Computed values

We ran DFT (r2SCAN) on the (221) surface of Nb6GeSb (space group Pm-3) and found that its work function Φ is 3.79 eV. When Rb2MgGeBr6 (space group Pc) is calculated with r²SCAN+rVV10, the average volume per atom is 31.2 Å^3/atom. When Ga2AsSeCl (space group Pmn21) is calculated with DFT (r2SCAN) (remark: or more), the highest hole effective mass in any crystal direction is 50 m_e. We ran DFT (r2SCAN) on Fe2MnGa (space group P4/mmm) and found that its signed spin polarisation of the current (majority +, minority −) is 13 %, its lowest Drude plasma frequency in any crystal direction is 3.15 eV, its ħω_p (largest principal component) is 3.68 eV, its ρλ product is 15.3 10⁻¹⁶ Ω m², its minimum ρλ over the transport axes is 14.8 10⁻¹⁶ Ω m² and its resistivity × electron MFP, worst axis is 16.3 10⁻¹⁶ Ω m². We ran hybrid DFT (HSE06) on scheelite-type lead molybdenum oxide and found that its net spin moment is 0.00 μB/atom. We ran DFT (r2SCAN) on Ca2ScSbO6 (space group P2_1/c) and found that its shear modulus G is 95 GPa and its Young's modulus of elasticity is 239 GPa. We ran DFT-LDA on Ta4NiSi (space group P4/nbm) and found that its ρ is 14.77 g cm⁻³ and its total density of states (TDOS) at EF is 0.47 per eV per atom. We ran r²SCAN+rVV10 on potassium germanium triiodide (KGeI3) (space group Pnma) and found that its net spin moment is 0.00 μB/atom. We ran DFT (r2SCAN) on RbNaBaH4 (space group I4mm) and found that its ρ is 3.14 g cm⁻³, its energy above the convex hull of competing phases is 5 meV/atom and its cohesion energy is 2.31 eV/atom. We ran DFT (r2SCAN) on RbAlF4 (space group Amm2) and found that its ε_inf is 1.94, its lowest zone-center optical phonon frequency is 88 cm-1, its highest zone-centre vibrational frequency including the LO shift is 794 cm-1 and its average polar-mode frequency ⟨ω⟩ is 157 cm-1. When Au4Zn3Al5 (space group P-43m) is calculated with DFT (r2SCAN), the average volume per atom is 18.1 Å^3/atom. When SnTaS2 (space group P6_3/mmc) is calculated with r²SCAN, from the optical spectrum, the ωp,intra is 4.32 eV. When K3AuTe2 (space group C2/c) is calculated with r²SCAN+rVV10, the heat of formation is -0.93 eV/atom. When Hf3SiN (space group Cmcm) is calculated with DFT (r2SCAN), the average volume per atom is 15.8 Å^3/atom. When NaAu4Zn2 (space group I4/mmm) is calculated with DFT (PBE), the heat of formation is -0.27 eV/atom. When Zr6MoSb2 (space group P-62m) is calculated with DFT (r2SCAN), the ρ is 7.43 g cm⁻³, the energy above the convex hull of competing phases is 34 meV/atom, the cohesion energy is 5.48 eV/atom and the total density of states (TDOS) at EF is 0.62 per eV per atom. We ran r²SCAN+rVV10 on K3WO3F3 (space group R3) and found that its maximum Brillouin figure of merit n⁷p²/(ρv) is 80.8 10⁻⁹ m² s/kg, its pressure dependence of the mean index of refraction d⟨n⟩/dP is 10.12 10⁻³ per GPa, its largest stress-optical coefficient is 4.16 per TPa and its maximum acousto-optic figure of merit M2 for longitudinal waves is 4.70 10⁻¹⁵ s³/kg. We ran hybrid DFT (HSE06) on PbLuInS4 (space group Pnma) and found that its calculated direct band gap is 2.76 eV and its ρ is 6.44 g cm⁻³. When nickel digermanide (NiGe2) (space group Cmce) is calculated with DFT (PBEsol), the average volume per atom is 14.7 Å^3/atom. We ran DFT (r2SCAN) on Rh2IrH (space group P-3m1) and found that its average volume per atom is 11.0 Å^3/atom. We ran DFT (PBEsol) on Ca2Pt (space group Fm-3m) and found that its phonon contribution to the resistivity at T = 300 K along the best-conducting axis is 12.36 uOhm cm, its ratio of the largest to the smallest principal resistivity is 1.00, its Ziman resistivity ρe-ph at T = 77 K is 2.39 uOhm cm, its phonon-limited temperature coefficient of resistivity α (300 K) is 0.35 % per K, its τ_Drude(300 K) is 57.4 fs and its plasma frequency (PBEsol) is 2.63 eV. When Cd2Os(CN)6 (space group P-31m) is calculated with r²SCAN+rVV10, the net spin moment is 0.00 μB/atom. Experiment gives MnSe (F-43m) a band gap of 3.4 eV (film). We ran hybrid DFT (HSE06) on zinc-blende manganese monoselenide (space group F-43m) and found that its calculated band-gap energy is 3.22 eV. When NaSbTe2 (space group Fdd2) is calculated with DD-r²SCANH with spin-orbit coupling, the DD-r²SCANH direct–fundamental gap difference Eg,dir − Eg is 0.06 eV. In experiments on TlI (Cmcm), the volume is 38.86 Å³/atom (diffraction). When TlI (space group Cmcm) is calculated with rev-vdW-DF2, the average volume per atom is 39.0 Å^3/atom. We ran DFT (r2SCAN) on LiV3N4 (space group Cmmm) and found that its compression modulus is 238 GPa. We ran DD-r²SCANH with spin-orbit coupling on NaSbBr2F2 (space group Cmm2) and found that its DD-r²SCANH direct–fundamental gap difference Eg,dir − Eg is 0.53 eV. We ran DFT (r2SCAN) on NaSrAs (space group P-62m) (remark: without LO-TO splitting) and found that its top zone-centre optical mode is 216 cm-1. When Ba2CdI3Br3 (space group P31m) is calculated with r²SCAN+rVV10, the ρ is 5.24 g cm⁻³ and the cohesion energy is 3.36 eV/atom. We ran DFT (r2SCAN) on Pr2CuTl (space group Fm-3m) (remark: 4f moments left out) and found that its net spin moment is 0.12 μB/atom. We ran hybrid DFT (HSE06) on OsSbAs (space group Pmn21) and found that its calculated band-gap energy is 1.08 eV. When Cs3Zr4Se8 (space group R3m) is calculated with r²SCAN+rVV10, the average volume per atom is 29.3 Å^3/atom.